Computed values

| crystal | space group | case | functional | remark | calculated band-gap energy [eV] | experiment |
|---|---|---|---|---|---|---|
| FeIrGa | #189 | (10-10) surface, slab thickness = 16.4 Å | HSE | - | 0.00 | - |
| Ni2SnAs | #59 | (001) surface, slab thickness = 13.0 Å | GGA-PBEsol | - | 0.00 | - |
| K2HF | #166 | - | HISS | - | 5.23 | - |
| V2CAs2 | #166 | two-dimensional (2D) nanosheet, 1 ML | HSE12s | - | 0.00 | - |
| Ti6Ir5 | Cmmm | (010) surface, 12.7 Å film | HSE | - | 0.00 | - |
| CsBr2F | #123 | - | r²SCAN | - | 2.14 | - |
| RbTlO | #12 | (010) surface, slab thickness = 11.0 Å | HISS+SOC | - | 2.17 | - |
| SiGe | #69 | (110) surface, 12.7 Å film with H-terminated surfaces | GGA-PBEsol | - | 0.55 | Si0.5Ge0.5 (alloy, amorphous): optical gap 1.43 eV (film, hydrogenated a-Si,Ge:H, about 50 at.% Ge, magnetron sputtered, Tauc plot) |
| MnFe2PdNi2 | #99 | (110) surface, slab thickness = 5.5 Å | HSE | - | 0.00 | - |
| BaGa3Al | #107 | (100) surface, slab thickness = 6.8 Å | HSE | - | 0.00 | - |
| Cd2ZnSe3 | #44 | - | LDA | - | 0.44 | Cd2ZnSe3 (alloy, P63mc): band gap 1.99 eV (295 K, photoluminescence) |
| CaMgGa3 | #119 | (100) surface, slab thickness = 6.3 Å | GGA-PBEsol | - | 0.00 | - |
| B2 AlY | - | (110) surface, slab thickness = 12.6 Å | r²SCAN | - | 0.00 | - |
| Sc2AuGa3 | #156 | (11-20) surface, slab thickness = 8.6 Å | r2SCAN+SOC | - | 0.00 | - |
| Pd2ZnIn | #225 | (110) surface, slab thickness = 4.4 Å | r2SCAN+D3(BJ) | - | 0.00 | - |
| lithium gallate (LiGaO2) | #122 | (110) surface, slab thickness = 9.5 Å | HSE | - | 4.38 | bulk LiGaO2 (Pna21): band gap 5.2 eV |
| LiCl2 | #2 | (100) surface, slab thickness = 17.5 Å | HSE | - | 4.24 | - |
| Sc3CuAl2 | - | (101)-cut slab, ~12 Å slab cut parallel to {310} of the cubic parent structure, with Ga occupying the outermost Al sites | HSEsol | - | 0.00 | - |
| RbMgBi | #129 | (100) surface, slab thickness = 12.4 Å | HISS | - | 1.00 | - |
| YTi2Al4 | #139 | - | r2SCAN+SOC | - | 0.00 | - |
| Ta2WC3 | #139 | (001) surface, slab thickness = 19.8 Å | GGA-PBEsol | - | 0.00 | - |
| Fe9PtPd2 | #164 | (0001) surface, slab thickness = 6.4 Å | PBEsol+DMFT | - | 0.00 | - |
| MgTl2Cl4 | #12 | (001) surface, slab thickness = 15.1 Å | HISS | - | 4.78 | - |
| VSCl | #12 | two-dimensional (2D) nanosheet, 1 ML | HSE12s | doubtful: the cells may be in different spin or electronic states, so their differences needn't come from the stated change | 2.67 | - |
| NiAs-type scandium monotelluride | - | - | WC | - | 0.00 | - |
| BaIn2Ga | #38 | (010) surface, slab thickness = 7.6 Å | r²SCAN | - | 0.00 | - |
| Cs2Tl3Cl5 | C2/m | - | HSE | - | 3.96 | - |
| TlHgInBr3Cl3 | #1 | - | DD-RSH-CAM | - | 4.59 | - |
| MgYPt2Si2 | #164 | - | HSE | - | 0.00 | - |
| orthorhombic silver indium selenide | - | (100) surface, slab thickness = 14.6 Å | r2SCAN+rVV10 | - | 0.94 | bulk AgInSe2 (chalcopyrite, I-42d): band gap 1.24 eV |
| Hf2ZrPd4Si4 | #71 | - | r²SCAN | - | 0.00 | - |
| HgZn2S3 | #4 | - | HSE | - | 1.83 | - |